Simulation summary

Within LDA, tetragonal CuCo2Ni (No. 119) is found to have a formation energy from the elements of 0.09 eV per atom.
tetragonal BaLa2PdO5 (No. 127) was studied in GGA-PBEsol, where its median optical transition energy E_med equals 6.748 eV.
Within PET-OMat-S (machine-learned potential), cubic Mo3Cu (No. 223) is found to have a longitudinal wave velocity of the polycrystalline aggregate of 5.207 km s⁻¹, a transverse wave speed cT in a polycrystalline solid of 2.266 km s⁻¹ and a Debye temperature from elastic wave velocities of 310.0 K.
GaB3NP3 (Pm) was studied in HSE, where its calculated bandgap equals 0.00 eV.
rhombohedral MgCdHg2Se4 (No. 160) (R3m configuration, 40% heteroatomic pairs) was studied in r²SCAN, where its calculated bandgap equals 0.32 eV.
trigonal Ta2WSi3C6 (No. 156) was studied in GGA-PBEsol, where its electronic DOS in a window of about ±0.4 eV centered on the Fermi energy equals 0.261 states/eV per atom.
rhombohedral Nb3CrN4 (No. 166) was studied in SevenNet-l3i5 (machine-learned potential), where its K0 equals 282 GPa.
Within HSE, KAlO2 (Pbca) (-0.8% biaxial strain in the (001) plane) is found to have a calculated min. direct gap of 5.938 eV.
Mg2Y3 (P4/mmm) was studied in LDA, where its atomic volume equals 26.3 Å3/atom.
Within r²SCAN, trigonal HfNbInC (No. 164) is found to have a K0 of 153 GPa.
Within r²SCAN, rhombohedral perovskite LaCuO3 (biaxially strained by -0.5% in the (0001) plane) is found to have an atomic volume of 11.4 Å3/atom. Experiment gives unstrained LaCuO3 (R-3c) a volume of 11.54 Å³/atom (diffraction).
Within r²SCAN, orthorhombic CdZnO2 (No. 59) is found to have a calculated bandgap of 0.47 eV.
Within r²SCAN, orthorhombic WSiO4 (No. 47) (Pmm2 configuration, 50% heteroatomic pairs) (remark: doubtful: a label or description may not fit the structure that was computed) is found to have a calculated bandgap of 0.00 eV.
Within r²SCAN, rhombohedral Fe4CoSi2 (No. 166) is found to have an electronic DOS in a window of about ±0.2 eV centered on the Fermi energy of 0.398 states/eV per atom, a degree of spin polarisation around EF of 15.97 % and a max. atomic spin moment ms of 2.514 μ_B.
orthorhombic Ba3SrO4 (No. 38) was studied in MS1, where its electron effective mass m* equals 0.47 m_0.
Within RPA@r2SCAN, hexagonal V2InN (No. 194) (remark: doubtful: it includes the strain energy of another functional's geometry) is found to have a formation energy from the elements of -0.63 eV per atom.
Within SCAN, PbCd2Se2Te (P3m1) is found to have an atomic volume of 26.3 Å3/atom.
Within HSE, hexagonal LaYNi4Ga2 (No. 187) is found to have a C33 of 125.3 GPa, a C44 of 24.06 GPa, a ν (Hill average) of 0.328, a longitudinal wave velocity of the polycrystalline aggregate of 4.430 km s⁻¹, a transverse wave speed cT in a polycrystalline solid of 2.240 km s⁻¹ and a Debye temperature from elastic wave velocities of 289.7 K.
CdZrO3 (R-3) was studied in HSE, where its atomic volume equals 13.3 Å3/atom.
Within GGA-PBEsol, IrCo6Ag5 (Cmmm) is found to have a lowest zone-center optical phonon frequency (negative if imaginary) of 32.34 cm^-1.
Within r²SCAN, monoclinic MgZn2 (No. 15) (biaxially strained by +1.5% in the (001) plane) (remark: doubtful: two programs disagree under PBEsol) is found to have an a of 8.602 Å, a c-axis length of 5.745 Å and a ⟨dNN⟩ of 2.724 Å.
Within M08-HX, ZnO (P3m1) (+3.6% biaxial strain in the (0001) plane) is found to have a calculated min. direct gap of 5.744 eV and a median optical transition energy E_med of 14.23 eV. Experiment gives unstrained ZnO (P63mc) a band gap of 3.35 eV (300 K).
Within GGA-PBEsol, orthorhombic VFe2Pd6 (No. 69) (remark: doubtful) is found to have a K0 of 195 GPa.
Within HISS, CaLaAg2Pb2 (P-3m1) is found to have an atomic volume of 26.9 Å3/atom.